Task: estimate the GGA-PBEsol result for Hf₄Pt₂In₅ in P2/m (ε_biax = -1.5% in the (001) plane).
Answer: density of states within about 0.4 eV of the Fermi energy 0.532 states/eV per atom, elastic strain energy 3.854 meV atom⁻¹ and avg. in-plane stress (+ = tension) -1.933 GPa

Task: estimate the GGA-PBEsol result for 3R delafossite YCuO₂ (ε_biax = +2% in the (0001) plane).
Answer: m_e* 0.65 mₑ

Task: estimate the mBEEF result for ordered PtGe₀.₅Si₀.₅ in P4/nmm (at the lattice parameters of Ni₂GeSi).
Answer: calculated band gap 0.00 eV

Q: What does GGA-PBEsol give for VTiSi₄ in F222 (ε_biax = +1.5% in the (001) plane)?
A: The V/N is 13.4 A^3/atom.

Task: estimate the DFT-LDA result for CoIr2Ge4 in C2/m.
Answer: magnetization M 0.03 μ_B/atom

Q: What does GGA-PBEsol give for CoAg₄Cu₃ in P3m1 ((101̄0)-plane biaxial strain: +1.5%, cell clamped out of plane)?
A: The density of states within about 0.2 eV of the Fermi energy is 0.515 states/eV per atom, the spin polarization near the Fermi level is -41.98 %, the largest local magnetic moment (spin contribution) is 1.800 Bohr magnetons, the elastic strain energy is 5.394 meV atom⁻¹ and the avg. in-plane stress (+ = tension) is 4.189 GPa.

Task: estimate the GGA-PBEsol result for SrPt₂SbGe in P4/nmm.
Answer: formation energy per atom -0.77 eV atom⁻¹

Task: estimate the r2SCAN meta-GGA result for MoMn3Te4 in P-43m (remark: doubtful).
Answer: calculated band gap 0.00 eV

Task: estimate the vdW-DF2 result for Sr₄Sb₂O in I4mm (remark: without LO-TO splitting).
Answer: highest optical phonon frequency at Γ 285 1/cm

Task: estimate the r2SCAN meta-GGA result for CdZn₆Se₇ in R3m (ε_biax = +0.75% in the (0001) plane).
Answer: V/N 23.8 A^3/atom

Task: estimate the DFT-LDA result for PuRu in Pm3̄m (+2.4% [110] uniaxial strain) (remark: doubtful).
Answer: density of states within about 0.2 eV of the Fermi energy 2.545 states/eV per atom, ⟨v_F⟩ 1.618 10⁵ m/s, spin polarization near the Fermi level 80.66 % and largest local magnetic moment (spin contribution) 4.413 Bohr magnetons

Q: What does r2SCAN meta-GGA give for Co₂PdSiO₄ in Fmm2 (ε_biax = -3% in the (001) plane)?
A: The lattice parameter a is 6.407 angstrom, the b is 6.439 angstrom, the unit-cell parameter c is 8.921 angstrom, the crystal density is 5.710 g/cm^3, the ⟨d_NN⟩ is 1.780 angstrom and the shortest O–neighbor distance in the first coordination shell is 1.629 angstrom.

Task: estimate the PET-MAD-S 1.6 (machine-learned potential) result for RbAgF₆ in R3̄m.
Answer: V/N 16.0 A^3/atom

Q: What does r2SCAN meta-GGA give for Ca₂CrO₄ in I4/mmm?
A: The magnetization M is 0.29 μ_B/atom.

Q: What does HSE03 give for Rh₆NiPt in Cmmm (remark: doubtful)?
A: The V/N is 13.6 A^3/atom.

Q: What does HSE06@PBE give for NaMgSb in P4/nmm (uniaxial ε_[110] = +2%, ε_⊥ = 0)?
A: The calculated E_g^dir is 1.739 eV.

Task: estimate the GGA-PBEsol result for LuNiSi in I4₁md.
Answer: V/N 16.7 A^3/atom

Q: What does PET-OMAD-S (machine-learned potential) give for LaYSbP in R3m?
A: The formation energy per atom is -1.32 eV atom⁻¹.

Q: What does DFT-LDA give for B2 VRu?
A: The density of states within about 0.2 eV of the Fermi energy is 1.672 states/eV per atom and the ⟨v_F⟩ is 3.015 10⁵ m/s.

Task: estimate the PET-MAD-S 1.6 (machine-learned potential) result for LiPt₄PdSb in P4/mmm.
Answer: bulk modulus 155 GPa

Q: What does GAM give for ZrFeRu4 in F-43m?
A: The density of states within about 0.2 eV of the Fermi energy is 1.194 states/eV per atom, the spin polarization near the Fermi level is -5.28 % and the largest local magnetic moment (spin contribution) is 3.365 Bohr magnetons.

Q: What does PBEsol+D3(BJ) give for C10H2F4O2S in P-1 (remark: doubtful)?
A: The harmonic mean of the directional hole effective masses is 4.667 mₑ.

Q: What does r2SCAN meta-GGA give for copper zinc silicon sulfide in Pmn2₁?
A: The V/N is 17.9 A^3/atom.
As measured, it has a volume of 18.26 Å³/atom (296 K, diffraction).

Q: What does r2SCAN meta-GGA give for Bi2TeO6 in Cmce (+1% uniaxial strain along [010])?
A: The calculated E_g^dir is 2.042 eV.

Task: estimate the MACE-MPA-0 (machine-learned potential) result for Y₆O₆TeS₂ in P3̄1m.
Answer: V/N 17.6 A^3/atom

Task: estimate the GGA-PBEsol result for VNiSi₃ in P2/m.
Answer: formation energy per atom -0.18 eV atom⁻¹

Q: What does r2SCAN meta-GGA give for potassium hexafluoroiodate in R3̄m?
A: The calculated E_g^dir is 4.245 eV.

Task: estimate the HSE06 hybrid DFT result for ordered W₁.₅Mo₀.₅CuAl₅ in P4/mmm (ε_biax = +0.5% in the (001) plane) (remark: doubtful: the average over energy may be far from the value at the Fermi level itself, and can even change the other way).
Answer: density of states within about 0.4 eV of the Fermi energy 0.075 states/eV per atom

Q: What does PET-OMat-S (machine-learned potential) give for Zr₄CrMn₃ in P4/mmm?
A: The formation energy per atom is -0.01 eV atom⁻¹.

Q: What does GGA-PBEsol give for PdAuIn in I4mm (-0.75% [001] uniaxial strain)?
A: The density of states within about 0.2 eV of the Fermi energy is 0.355 states/eV per atom, the ⟨v_F⟩ is 10.44 10⁵ m/s, the elastic strain energy is 0.008 meV atom⁻¹ and the axial stress under uniaxial loading (tensile positive) is -0.155 GPa.

Q: What does PBEsol+D3(BJ) give for Cu₂CdSiTe₄ in Aem2?
A: The V/N is 26.3 A^3/atom.

Q: What does GGA-PBEsol give for CrPt₁₂ in Im3̄ (remark: not the ground state; doubtful)?
A: The largest local magnetic moment (spin contribution) is 1.240 Bohr magnetons.